First-principles data

NpI2Br (C2/m, #12) | r2SCAN+rVV10 | volume: 42 Å³ per atom
ZnCuIrFe (I-4m2, #119) | DFT-r2SCAN | volume: 13 Å³ per atom
Mo3Ra4O10 (Immm, #71) | r2SCAN+U | volume: 15 Å³ per atom
ordered ZrPtSn0.5Ge0.5 (Pm, #6) | DFT-r2SCAN | volume: 21 Å³ per atom
ZnCu2Ca2 (Immm, #71) | DFT-r2SCAN | volume: 21 Å³ per atom
IrRh3Fe4 (Pmmm, #47) | DFT-r2SCAN | volume: 13 Å³ per atom
SnPd5As (P4/mmm, #123) | DFT-r2SCAN | volume: 16 Å³ per atom
FeCaO2Br (C2/m, #12) | r2SCAN+U | volume: 17 Å³ per atom
NiTi7C5 (Cmcm, #63) | DFT-r2SCAN | volume: 11 Å³ per atom
ZnLa2 (Cmcm, #63) | DFT-r2SCAN | volume: 30 Å³ per atom
PbC12N4H10Br2 (P-1, #2) | r2SCAN+rVV10 | volume: 13 Å³ per atom; vs experiment: volume 13.54 Å³/atom (100 K, diffraction)
SrSnSe3 (P21/c) | r2SCAN+rVV10 | volume: 28 Å³ per atom
UGd4N5 (I4/m, #87) | DFT-r2SCAN | volume: 15 Å³ per atom
PtGdSb (F-43m, #216) | DFT-r2SCAN | volume: 24 Å³ per atom
PtMgSc (Cmcm, #63) | DFT-r2SCAN | volume: 19 Å³ per atom
ordered Tl2Ge0.5Si0.5S3 (P1, #1) | r2SCAN+rVV10 | volume: 26 Å³ per atom
RuMgLa2Ba (P4/mmm, #123) | DFT-r2SCAN | volume: 34 Å³ per atom
PaGaTl2Cl8 (P2/m, #10) | r2SCAN+rVV10 | volume: 33 Å³ per atom
Ba8Mg (I4/mmm) | DFT-r2SCAN | volume: 61 Å³ per atom
Ca2HoSbO6 (R3) | DFT-r2SCAN | volume: 13 Å³ per atom
Rh3Hf2Y (P4/mmm, #123) | DFT-r2SCAN | volume: 18 Å³ per atom
Ti2ULi2Se6 (C2/m, #12) | DFT-r2SCAN | volume: 22 Å³ per atom
Fe2CrV6 (P-3m1, #164) | DFT-r2SCAN | volume: 13 Å³ per atom
Rh3Fe2 (I4/mmm, #139) | DFT-r2SCAN | volume: 14 Å³ per atom
ZrPd3Au3 (P63/m) | DFT-r2SCAN | volume: 17 Å³ per atom
TiPd12Sn3 (P4/mmm) | DFT-r2SCAN | volume: 16 Å³ per atom
Au2BaGeSeS3 (P1, #1) | r2SCAN+rVV10 | volume: 25 Å³ per atom
CaSc2Pd2 (P4/mbm) | DFT-r2SCAN | volume: 21 Å³ per atom
Pd12MnTi3 (P4/mmm, #123) | DFT-r2SCAN | volume: 15 Å³ per atom
SnLa4Te2S (Imma, #74) | r2SCAN+rVV10 | volume: 32 Å³ per atom
half-Heusler PbAuLu | DFT-r2SCAN | volume: 25 Å³ per atom
VInCdF6 (C2, #5) | r2SCAN+U | volume: 17 Å³ per atom